Simulation summary

Formula & Space group & Case & Method & Remark & Result & experimental value \\
\hline
CaFe2Si2N & I4/mmm & - & MS-PBEl & - & density of states N(E) averaged over approximately E_F ± 0.2 eV 0.229 states/eV per atom; spin polarisation near the Fermi level 4.49 %; largest atomic spin magnetic moment 1.731 μB & - \\
monoclinic ordered In₀.₅Al₁.₅NP & Cm, monoclinic & - & DFT-PBEsol & - & shear sound speed (polycrystalline) 3.473 km s⁻¹; Θ_D (elastic) 461.4 K & - \\
tetragonal InAu₃Sb₂ & I4/mmm, tetragonal & - & WC & - & density of states N(E) averaged over approximately E_F ± 0.2 eV 0.420 states/eV per atom & - \\
trigonal NbHf₂Zr₃N₆ & P3m1, trigonal & constrained to the Zr₃Ti₂NbN₆ lattice & HSEsol & - & computed electronic band gap 0.00 eV & - \\
VP4 & C2/c & - & DFT (LDA) & - & V/N 15.2 Å³/atom & - \\
MnFeZn4 & P4/mmm & +1.6% uniaxial strain along [100] & DFT-r2SCAN & - & density of states N(E) averaged over approximately E_F ± 0.2 eV 0.434 states/eV per atom; spin polarisation near the Fermi level -45.17 %; largest atomic spin magnetic moment 3.899 μB; strain-induced change in total energy 1.353 meV per atom; uniaxial stress σ (positive in tension) 1.955 GPa & - \\
orthorhombic ordered In₀.₆Al₀.₄P₀.₆As₀.₄ & Imm2, orthorhombic & - & MS2 & doubtful: it includes the strain energy of another functional's geometry & enthalpy of formation -0.39 eV/atom & - \\
Mg3BN3 & P63/m & - & DFT-PBEsol & without LO-TO splitting & highest Γ-point phonon frequency 1008 1/cm & - \\
triclinic AuCaF₅ & P1̄, triclinic & under biaxial strain of +1% in the (001) plane & DFT-r2SCAN & - & out-of-plane strain normal to (001) -0.745 % & - \\
Ta2NiAl3 & P63/mmc & at 10 GPa & DFT-PBEsol & - & V/N 13.7 Å³/atom & - \\
CdGeAs2 & C2 & - & optB88-vdW & - & V/N 27.1 Å³/atom & - \\
rhombohedral InYO₃ & R3c, rhombohedral & - & HSEsol & - & CBM effective mass 0.37 m_e & - \\
In5As2P3 & R3m & - & GFN1-xTB (tight binding) & without LO-TO splitting & highest Γ-point phonon frequency 345 1/cm & - \\
tetragonal AlAg₅ & P4/mmm, tetragonal & +0.75% [100] uniaxial strain & DFT-PBEsol & without LO-TO splitting & highest Γ-point phonon frequency 250 1/cm & - \\
rhombohedral ordered In₀.₄Al₀.₆Sb₀.₈As₀.₂ & R3m, rhombohedral & - & PBE0 & - & computed electronic band gap 1.20 eV & - \\
monoclinic ordered Ta₀.₅Nb₀.₅Co₅ & C2/m, monoclinic & - & SevenNet-l3i5 (machine-learned potential) & - & G_VRH 66.59 GPa; isotropic Young's modulus in the Voigt–Reuss–Hill (VRH) scheme 179.4 GPa; largest normal-mode wavenumber at the simulation cell's Brillouin-zone center 261.6 1/cm; excess enthalpy over a mechanical mixture of Cmmm TaCo₅ and Cmmm NbCo₅ 0.178 meV per atom; Poisson's ratio (Hill) 0.347; longitudinal sound velocity v_l (polycrystalline) 5.292 km s⁻¹ & - \\
rhombohedral In₄BP₄Sb & R3m, rhombohedral & under 3 GPa pressure & AM05 & doubtful & density of states N(E) averaged over approximately E_F ± 0.2 eV 0.128 states/eV per atom & - \\
4H-ZnS & - & under 7.5 GPa pressure & DFT-HSE06 & doubtful: the cell may not be fully relaxed & V/N 18.3 Å³/atom & ZnS (4-layer polytype, P63mc) at ambient pressure: volume = 19.81 Å³/atom (diffraction) \\
orthorhombic MoTiTa₂Si₄ & Pmm2, orthorhombic & - & DFT-r2SCAN & - & density of states N(E) averaged over approximately E_F ± 0.2 eV 0.420 states/eV per atom & - \\
spinel Ga₂ZnO₄ & - & -1% [111] uniaxial strain & DFT-HSE06 & - & computed E_g (direct) 4.587 eV & - \\
tetragonal Al₃Fe₄ & I4/mmm, tetragonal & - & MS-PBEl & - & density of states N(E) averaged over approximately E_F ± 0.2 eV 0.417 states/eV per atom; spin polarisation near the Fermi level 8.84 %; largest atomic spin magnetic moment 2.483 μB & - \\
HfTaAlC & P-6m2 & - & LAK & doubtful: it includes the strain energy of another functional's geometry & enthalpy of formation -0.69 eV/atom & - \\
Sc2SbSe & P4/mmm & - & mBEEF & - & V/N 23.1 Å³/atom & - \\
tetragonal LiAu₅ & P4/mmm, tetragonal & - & DFT-PBEsol & without LO-TO splitting & highest Γ-point phonon frequency 390 1/cm & - \\